{"formula": "HoCoFeCl7", "sg": "C2/m", "xc": "r2SCAN+U+rVV10", "average volume per atom [Å^3/atom]": 23}
{"formula": "chalcopyrite MgGeP2", "xc": "r2SCAN+rVV10", "average volume per atom [Å^3/atom]": 22}
{"formula": "Rb2VI4Cl2", "sg": "C2/m", "xc": "r2SCAN+U+rVV10", "average volume per atom [Å^3/atom]": 35}
{"formula": "Ru2SiO7", "sg": "P2221", "xc": "r2SCAN+rVV10", "average volume per atom [Å^3/atom]": 11}
{"formula": "AgBiRuO4", "sg": "P1", "xc": "r2SCAN+rVV10", "average volume per atom [Å^3/atom]": 13}
{"formula": "FeSb3O6", "sg": "P21/c", "xc": "r2SCAN+U+rVV10", "average volume per atom [Å^3/atom]": 15}
{"formula": "BaAl2O(BO3)2", "sg": "R32", "xc": "r2SCAN+rVV10", "average volume per atom [Å^3/atom]": 15}
{"formula": "DyZr3N2", "sg": "P21/c", "xc": "r²SCAN", "average volume per atom [Å^3/atom]": 17}
{"formula": "CsCuFe2Se4", "sg": "Pma2", "xc": "r²SCAN", "average volume per atom [Å^3/atom]": 30}
{"formula": "FeSc2RuTe6", "sg": "Pc", "xc": "r2SCAN+rVV10", "average volume per atom [Å^3/atom]": 26}
{"formula": "Sr4O3", "sg": "P4/nmm", "xc": "r²SCAN", "average volume per atom [Å^3/atom]": 23}
{"formula": "ZnHf2O5", "sg": "Cc", "xc": "r²SCAN", "average volume per atom [Å^3/atom]": 13}
{"formula": "NiPdF4", "sg": "P4/mmm", "xc": "r2SCAN+U", "average volume per atom [Å^3/atom]": 13}
{"formula": "YCr2Mo5O12", "sg": "R3", "xc": "r2SCAN+U", "average volume per atom [Å^3/atom]": 12}
{"formula": "MnRh3Sb4", "sg": "Pmna", "xc": "r2SCAN+rVV10", "average volume per atom [Å^3/atom]": 19}
{"formula": "Sr2RhSe3F", "sg": "P21/m", "xc": "r²SCAN", "average volume per atom [Å^3/atom]": 25}
{"formula": "LiMgMnMoO4", "sg": "I-4m2", "xc": "r2SCAN+U", "average volume per atom [Å^3/atom]": 10}
{"formula": "Au2SnO4", "sg": "Amm2", "xc": "r2SCAN+rVV10", "average volume per atom [Å^3/atom]": 14}
{"formula": "Hf2CuSi3", "sg": "P21/m", "xc": "r²SCAN", "average volume per atom [Å^3/atom]": 15}
{"formula": "Ba2NiPdO5", "sg": "P-1", "xc": "r2SCAN+U", "average volume per atom [Å^3/atom]": 16}
{"formula": "TiGa2Sn2", "sg": "P2", "xc": "r²SCAN", "average volume per atom [Å^3/atom]": 23}
{"formula": "CsRuO2", "sg": "I-42d", "xc": "HSE", "average volume per atom [Å^3/atom]": 19}
{"formula": "Bi2AlO5", "sg": "Cc", "xc": "r2SCAN+rVV10", "average volume per atom [Å^3/atom]": 13}
{"formula": "NiAs-type MgTe", "xc": "r2SCAN+rVV10", "average volume per atom [Å^3/atom]": 26, "observed": "MgTe (P63mc): volume = 32.42 Å³/atom (diffraction)"}